Formula  Space group  Theory  Result
Na2LiBa4AgTe4F4  P222  r2SCAN  calculated band gap 2.85 eV
triclinic Li2Cu2Mg2PH4Cl9  P1  a hybrid's calculation of manganese's light (HSE06 ΔSCF on r2SCAN+U's structure, scaled to measurement)  Eem(Mn²⁺) 1.99 eV
chalcopyrite CuBSe2  I-42d  r2SCAN  density 5.71 g/cm^3; signed distance to the hull of all other phases (positive above) 42 meV per atom; cohesive energy 3.97 eV atom⁻¹
tetragonal Al2SnTe  I-42d  HSEsol  formation energy per atom -0.16 eV atom⁻¹